First-principles data

Task: estimate the MACE-MPA-0 (machine-learned potential) result for Cr2WMoN4 (P-3m1, no. 164) (P3m1 ordering, 18% unlike pairs).
Answer: volume 9.3 Å³/atom

Q: What does DFT-PBE give for Ru2Si (Pnma, no. 62) (remark: doubtful: it includes the strain energy of another functional's geometry)?
A: The formation energy from the elements is -0.34 eV atom⁻¹.

Task: estimate the DFT-r2SCAN result for B-tantalum pentoxide (C2/c, no. 15) (biaxially strained by +2.4% in the (001) plane, cell otherwise fixed).
Answer: nearest-neighbor distance averaged over all atoms 1.910 Å, shortest Ta–X distance (X in the first shell) 1.848 Å and longest Ta–X distance (X = first-shell neighbor) 2.185 Å

Task: estimate the MACE-MPA-0 (machine-learned potential) result for CsS2O6 (Fd-3m) (remark: without LO-TO splitting).
Answer: ω_max(Γ) 702 cm-1

Q: What does PBE+U give for Fe3NO4F3 (R3, no. 146)?
A: The volume is 16.5 Å³/atom.

Task: estimate the GFN1-xTB (tight binding) result for Ti2AlS4 (Fd-3m, no. 227) (under 9 GPa pressure).
Answer: volume 15.8 Å³/atom

Task: estimate the DFT-PBE result for Co2PtPd (Pmmm, no. 47) (opposite spins on successive (001) layers).
Answer: density of states within about 0.4 eV of the Fermi energy 1.642 states/eV per atom and maximum site-projected spin moment 1.814 Bohr magnetons

Task: estimate the DFT-PBE result for TaNbC2 (Cm) (+1% uniaxial strain along [001], other dimensions held).
Answer: theoretical bandgap 0.00 eV

Q: What does DFT-r2SCAN give for Ba3Al2Si2 (Immm, no. 71) (under biaxial strain of +3% in the (100) plane)?
A: The theoretical bandgap is 0.00 eV.

Task: estimate the LAK result for NiAs-type cobalt arsenide.
Answer: density of states within about 0.2 eV of the Fermi energy 0.590 states/eV per atom and Fermi velocity averaged over the Fermi surface 5.048 10⁵ m/s

Task: estimate the DFT-PBE result for Ga5AlN6 (Cm) (+4.5% biaxial strain in the (100) plane).
Answer: a 16.25 Å, lattice parameter b 3.347 Å, lattice parameter c 5.445 Å, density 5.155 g/cm3, nearest-neighbor distance averaged over all atoms 1.968 Å and shortest Al–X distance (X in the first shell) 1.915 Å

Task: estimate the DFT-PBEsol result for Ga4BAs2Sb3 (R3m, no. 160).
Answer: formation energy from the elements 0.00 eV atom⁻¹

Q: What does DFT-PBE give for ZrTiV2N4 (P2/m) (+2.4% biaxial strain in the (001) plane) (remark: doubtful)?
A: The density of states within about 0.2 eV of the Fermi energy is 0.590 states/eV per atom, the total energy per atom referenced to zero strain is 16.47 meV atom⁻¹ and the average of the two in-plane principal stresses (tension taken as positive) is 11.18 GPa.

Q: What does DFT (LDA) give for Sn2PtS5Se (P3m1, no. 156) (ε_[0001] = -1%, uniaxial) (remark: doubtful: it includes the strain energy of another functional's geometry)?
A: The total energy per atom referenced to zero strain is -1.128 meV atom⁻¹.

Q: What does DFT-PBE give for FeCoPt2 (I-4m2)?
A: The volume is 13.7 Å³/atom.

Task: estimate the DFT (LDA) result for MgPbO2 (Amm2, no. 38).
Answer: harmonic average of the effective mass of holes over crystal directions 0.718 m₀

Q: What does DFT-PBEsol give for a sheet of PbHgSe2 (biaxial strain ε∥ = -1.5%)?
A: The conduction-band effective mass is 0.08 m₀.

Q: What does PET-OMat-S (machine-learned potential) give for ScBN2 (R-3m, no. 166)?
A: The volume is 8.4 Å³/atom.

Q: What does DFT (LDA) give for Mn2FePd3 (Cmmm, no. 65)?
A: The density of states within about 0.2 eV of the Fermi energy is 1.095 states/eV per atom, the spin polarization near the Fermi level is -20.33 % and the maximum site-projected spin moment is 3.248 Bohr magnetons.

Task: estimate the DFT-PBEsol result for MgZnAs2O7 (C2/m, no. 12) (C2 ordering, 67% unlike pairs).
Answer: a 10.32 Å, lattice parameter b 8.588 Å, lattice parameter c 6.440 Å and lattice parameter β (conventional cell) 114.7 deg

Q: What does DFT (LDA) give for MoReS4 (R3m, no. 160) (under 3 GPa pressure)?
A: The density of states within about 0.2 eV of the Fermi energy is 0.671 states/eV per atom.

Task: estimate the DFT-PBE result for ZrV2IrSi4 (Pm, no. 6) (constrained to the ZrTa2IrSi4 lattice).
Answer: density of states within about 0.2 eV of the Fermi energy 0.685 states/eV per atom

Q: What does SevenNet-l3i5 (machine-learned potential) give for SrPbTi2O6 (I-42m)?
A: The formation energy from the elements is -2.72 eV atom⁻¹.

Q: What does DFT-PBEsol give for Zr2Ti2VN5 (R3m, no. 160)?
A: The density of states within about 0.2 eV of the Fermi energy is 0.471 states/eV per atom.

Task: estimate the PBE0+D3(BJ)-ATM result for Ga2ScAlO6 (P1, no. 1) (under biaxial strain of +1.5% in the (100) plane).
Answer: theoretical bandgap 5.51 eV

Q: What does PET-MAD-S 1.6 (machine-learned potential) give for ordered Al0.8Ga0.2N (R3m, no. 160) (under biaxial strain of -0.8% in the (0001) plane)?
A: The volume is 10.5 Å³/atom.

Task: estimate the DFT-PBEsol result for SrZrN2 (R-3m, no. 166).
Answer: GH 116.8 GPa, polycrystalline Young's modulus (Hill) 282.9 GPa, C11 325.0 GPa, C12 82.80 GPa and C13 76.48 GPa

Task: estimate the PBE+D3(BJ) result for ZnSnN2 (R3m) (+2.25% biaxial strain in the (11-20) plane).
Answer: theoretical bandgap 0.00 eV

Task: estimate the SCAN result for BiTi2SbO6 (Cm, no. 8).
Answer: magnetic moment per atom 0.18 μ_B/atom

Q: What does DFT-PBE give for RhCo (P4/mmm, no. 123)?
A: The density of states within about 0.4 eV of the Fermi energy is 1.546 states/eV per atom, the spin polarization near the Fermi level is -7.74 % and the maximum site-projected spin moment is 1.367 Bohr magnetons.

Q: What does DFT-r2SCAN give for hexagonal nickel(II) sulfide (under biaxial strain of +2.4% in the (0001) plane)?
A: The density of states within about 0.2 eV of the Fermi energy is 0.643 states/eV per atom, the Fermi velocity averaged over the Fermi surface is 3.546 10⁵ m/s, the total energy per atom referenced to zero strain is 10.72 meV atom⁻¹ and the average of the two in-plane principal stresses (tension taken as positive) is 5.593 GPa.

Task: estimate the DFT-PBE result for zinc rhodium oxide (Fd-3m, no. 227).
Answer: volume 11.4 Å³/atom
Measurements on it find a volume of 11.12 Å³/atom (diffraction).